DFT results

Y₂AsBi (P4/mmm) was studied in DFT (PBEsol), where its volume equals 27.1 Å³ per atom.
Within r2SCAN+D3(BJ), MgSc₄Al₅ (P4/mmm) is found to have a volume of 18.8 Å³ per atom.
Within SOGGA, Sr3Ag2Zn2Sb4 (P-3m1) is found to have a volume of 26.9 Å³ per atom.
When HCl (Cmc21) at ambient pressure is measured, the volume is 19.77 Å³/atom (diffraction). HCl (Pnma) (at 6 GPa) was studied in r2SCAN+D3(BJ), where its volume equals 13.3 Å³ per atom.
Ta₃Co₄Al (P4/mmm) was studied in DFT (PBEsol), where its volume equals 13.1 Å³ per atom.
In experiments on FeB (Pnma), the volume is 8.23 Å³/atom (300 K, diffraction). Within hybrid DFT (HSE06), beta-FeB (Pnma) (remark: doubtful) is found to have a volume of 8.9 Å³ per atom.
Within DFT (PBEsol), Zr₂AuGa₃ (R3̄m) (ε_biax = +2.4% in the (112̄0) plane) is found to have a volume of 17.6 Å³ per atom.
MnGeF₄ (R3̄m) was studied in r2SCAN+rVV10, where its volume equals 12.4 Å³ per atom.
Within hybrid DFT (HSE06), Na2ZnSnSe4 (Fmm2) is found to have a volume of 24.2 Å³ per atom.
Within HSE12s, Ti₂CoAl₄ (Cm) is found to have a volume of 14.8 Å³ per atom.
Within DFT (r2SCAN), LuAg₇O₁₂ (Im3̄) is found to have a volume of 11.9 Å³ per atom.
Hg₃Cu₇ (C2/m) (under uniaxial strain of +3% in the [001] direction) was studied in DFT (r2SCAN), where its volume equals 14.5 Å³ per atom.